Simulation summary

At the DD-RSH-CAM level, Zn2SSe in P-4m2 (+0.8% biaxial strain in the (001) plane) shows a calculated lowest direct bandgap of 3.413 eV.
According to SCAN+rVV10, Bi2Se3 in P21/m has a calculated lowest direct bandgap of 1.161 eV. As measured, Bi2Se3 (trigonal layered, R-3m) has a band gap of 0.2 eV (optical measurement).
According to HSE06, HgCu2SiSeTe3 in Cm (-2.4% [100] uniaxial strain) has a calculated lowest direct bandgap of 0.879 eV, a total energy per atom referenced to zero strain of 3.309 meV/atom and an applied uniaxial stress (σ > 0 for tension) of -1.542 GPa.
According to WC, BeCdSe2 in Cm (at 0.5 GPa) has a calculated lowest direct bandgap of 1.375 eV.